Computed values

Formula, Symmetry, Case, Method, Remark, Result, observed
Y4InN5, R-3m, -, DFT-r2SCAN, -, crystallographic density Dx 6.31 g/cm³; formation energy ΔEcp relative to the most competing phases 33 meV/atom; cohesive energy per atom 5.84 eV atom⁻¹, -
BaCu3O4, P4/mmm, -, DFT-r2SCAN, -, spin polarisation of the current along its most favourable direction 0.00 %; largest altermagnetic band splitting 0.00 eV; mean altermagnetic band splitting 0.000 eV, -
monoclinic gallium ruthenium oxide (Ga₂RuO₅), P2/m, -, DFT-r2SCAN, -, highest magnetic moment on any atom 1.15 μ_B, -
rhombohedral Ni-Pd compound Ni₄Pd, R3̄m, -, r²SCAN+rVV10, -, cell volume per atom 11.5 Å^3/atom, -
monoclinic lithium copper oxide (Li₂Cu₂O₃), P2₁/m, -, DFT-r2SCAN, -, crystallographic density Dx 4.52 g/cm³; formation energy ΔEcp relative to the most competing phases 33 meV/atom; cohesive energy per atom 4.08 eV atom⁻¹, -
monoclinic Ge₃Sb₄, P2₁/m, -, "PET-MAD, harmonic, on a structure that the potential relaxed and DFT didn't", -, "lowest zone-center optical phonon frequency (MLIP, imaginary shown as negative) 10 cm-1; highest Γ-point phonon frequency without LO-TO splitting (machine-learning potential) 295 cm-1; phonon ω_min over cell-doubling q (ML potential, < 0 if imaginary) 6 cm-1; largest imaginary phonon frequency from a machine-learning potential (given as negative, 0 if none) 0 cm-1; phonon ω_max (MLIP) 295 cm-1; average phonon frequency from a machine-learning interatomic potential 137 cm-1", -
orthorhombic lutetium copper oxide (LuCuO₃), Pnma, -, "r²SCAN+U, quasi-harmonic to first order", -, "r2SCAN+U mean linear CTE at 300 K 8.8 ×10⁻⁶ K⁻¹; mean αL (r²SCAN+U, 300–1000 K) 10.0 ×10⁻⁶ K⁻¹; r2SCAN+U Grüneisen parameter γ at 300 K 1.26; thermal pressure coefficient (∂P/∂T)_V at 300 K (r2SCAN+U) 3.72 MPa/K; axial thermal expansivity αa at 300 K using r2SCAN with a Hubbard U correction 3.4 ×10⁻⁶ K⁻¹; αb at 300 K from r2SCAN+U 12.2 ×10⁻⁶ K⁻¹", -
orthorhombic beryllium nickel aluminum oxide (BeNiAlO₄), Pnma, -, r²SCAN+U, -, crystallographic density Dx 4.51 g/cm³; formation energy ΔEcp relative to the most competing phases 42 meV/atom, -
ε-nickel nitride, -, -, DFT-r2SCAN, -, heat of formation 0.03 eV atom⁻¹, -
tetragonal barium manganese tantalum oxide (Ba₂MnTaO₆), P4₂/mmc, -, DFT-r2SCAN, -, magnetic moment 0.40 μ_B/atom, -
rhombohedral magnesium tin vanadium oxide (MgSn₂VO₆), R3̄, -, spin-polarised G₀W₀@HSE06, -, E(lowest unoccupied d) − E_CBM (G₀W₀/HSE06) 4.06 eV, -
tetragonal calcium yttrium cobalt carbide (CaY₆Co₇C₇), P4₂/mmc, "double counting: fixed, bands: r2scan, kelvin: 600", "r²SCAN+DMFT at 600 K with a fixed double counting, paramagnetic", -, band gap of the paramagnetic state from DMFT 0.0 eV; maximum persistent local magnetic moment along one axis in the paramagnetic state (DMFT) 0.72 μ_B; maximum DMFT instantaneous local moment √⟨m_z²⟩ 1.52 μ_B, -
monoclinic Ge₂MoN₄, P2₁/m, -, DFT-r2SCAN, -, cell volume per atom 11.4 Å^3/atom, -
orthorhombic hafnium(IV) nitride, Pnma, -, DFT-r2SCAN, -, calculated direct band gap 0.30 eV, "Hf3N4 (I-43d): band gap 1.8 eV (at an unstated temperature, by x-ray absorption and emission)"
orthorhombic chromium silicide (CrSi₃), Fddd, -, DFT-r2SCAN, -, crystallographic density Dx 4.35 g/cm³; formation energy ΔEcp relative to the most competing phases 100 meV/atom; cohesive energy per atom 4.47 eV atom⁻¹, -
triclinic Fe₇Li₅O₃F₁₃, P1, -, r²SCAN+U, -, crystallographic density Dx 3.75 g/cm³; formation energy ΔEcp relative to the most competing phases 61 meV/atom, -
cubic V-W-Fe-Al compound V₁₅WFe₃₂Al₁₆, Im3̄m, -, DFT-r2SCAN, -, crystallographic density Dx 7.23 g/cm³; formation energy ΔEcp relative to the most competing phases 10 meV/atom; cohesive energy per atom 4.70 eV atom⁻¹; density of states at the Fermi level 0.09 per eV per atom, -
monoclinic lanthanum chromium arsenide (LaCr₃As₃), P2₁/m, -, HSE06+D3, -, calculated bandgap energy 0.00 eV, -
tetragonal Be₄Li₂SiP₂, I4/mmm, -, DFT-r2SCAN, -, G-modulus 54 GPa; Young's modulus E 130 GPa, -
monoclinic copper vanadium sulfide (Cu₃VS₃), P2, -, r²SCAN+rVV10, -, heat of formation -0.58 eV atom⁻¹, -
monoclinic bismuth chromium sulfide (Bi₂CrS₄), P2₁/m, -, r²SCAN+rVV10, the magnetic order is undecided, highest magnetic moment on any atom 2.78 μ_B; spontaneous magnetization 0.22 T; magnitude of the spin polarisation P at the Fermi energy 5 %; energy change from FM to the most stable non-FM ordering 0.0 meV per magnetic atom, -
tetragonal CuAgBaSiSe₄, I4̄, -, "an optimally tuned hybrid (PBE-based, with a spin-orbit correction)", -, "offset of the lowest direct gap above the band gap, calculated with the optimally tuned hybrid 0.39 eV", -
tetragonal strontium copper oxide (SrCu₃O₃), I4̄m2, -, DFT-r2SCAN, -, heat of formation -1.22 eV atom⁻¹, -
FeO, C2/c, -, r²SCAN+U, -, spontaneous magnetization 0.00 T; energy change from FM to the most stable non-FM ordering -26 meV per magnetic atom, -
La2Y2MnFe3O12, P21/c, -, DFT-HSE06, -, calculated direct band gap 2.11 eV, -
tetragonal Fe-Pd-Al compound FePd₂Al₃, P4/mmm, -, DFT-r2SCAN, -, highest magnetic moment on any atom 1.56 μ_B; spontaneous magnetization 0.00 T; magnitude of the spin polarisation P at the Fermi energy 0.00 %; energy change from FM to the most stable non-FM ordering -204.5 meV per magnetic atom, -
tetragonal lithium titanium cobalt carbide (LiTi₉Co₂C₉), P4/mmm, -, DFT-r2SCAN, -, crystallographic density Dx 5.02 g/cm³; formation energy ΔEcp relative to the most competing phases 78 meV/atom; cohesive energy per atom 6.56 eV atom⁻¹; density of states at the Fermi level 0.17 per eV per atom, -
Ca3CuO4, Pmmm, -, DFT-r2SCAN, -, bulk modulus 122 GPa, -
tetragonal Sc₂SbTe₃, P4mm, -, r²SCAN+rVV10, -, heat of formation -0.97 eV atom⁻¹, -
monoclinic manganese nitride (Mn₄N₃), C2/c, -, DFT-r2SCAN, -, highest magnetic moment on any atom 3.25 μ_B; spontaneous magnetization 0.00 T; magnitude of the spin polarisation P at the Fermi energy 0.00 %; energy change from FM to the most stable non-FM ordering -221 meV per magnetic atom, -
tetragonal cadmium zinc oxide (CdZn₄O₅), I4/mmm, -, DFT-r2SCAN, -, cell volume per atom 12.4 Å^3/atom, -
tetragonal sodium lanthanum ruthenium arsenide (NaLaRu₄As₄), P4/mmm, -, DFT-r2SCAN, -, heat of formation -0.65 eV atom⁻¹, -